Computed values

Formula, Symmetry, System, Functional, Remark, Result, experimental value
Cd2SeTe, P3m1, "(11-20) face, slab thickness = 6.7 Å", HSE06@PBE, -, computed smallest direct gap 2.375 eV, -
GeSi2, P-3m1, "P-on-Ge substitution, +1% (0001) biaxial strain ({111} of the parent cubic lattice), 1 out of 8 replaced", DFT-PBEsol, -, lattice constant a 3.934 Å; lattice constant c 9.337 Å; mean distance from the doped site to its 4 nearest neighbours 2.368 Å; change in volume per atom -1.445 %, -
Mg8S3Se5, R3m, "As-on-S substitution (site 3 of 3), doped with 11.1% arsenic", r2SCAN+D4, -, net spin moment of the cell 1 μB; largest spin moment on one atom 0.335 μB, -
GeBi2Te4, R-3m, "sheet, 2 layers", DFT (LDA), -, ionization potential 5.08 eV, -
SnF2, P41212, -, DFT-PBE, -, volume 19.6 Å³/atom, SnF2 (P212121): volume = 18.11 Å³/atom (diffraction)
LaYAl2O6, R32, -, DFT-PBE, doubtful: the cell and its end members may not have kept one structure, energy of mixing from LaAlO3 and YAlO3 in the R-3c structure 14.74 meV/atom, -
rock-salt GeTe, -, -, DFT-PBEsol, -, volume 25.7 Å³/atom, volume = 27.16 Å³/atom (diffraction)
Fe2SSe, P4/nmm, "Sb substituting for Se, under +1.5% of biaxial strain in the (001) plane, 12.5% Sb", DFT-PBE, doubtful, density of states within about 0.4 eV of the Fermi level 0.745 states/eV per atom, -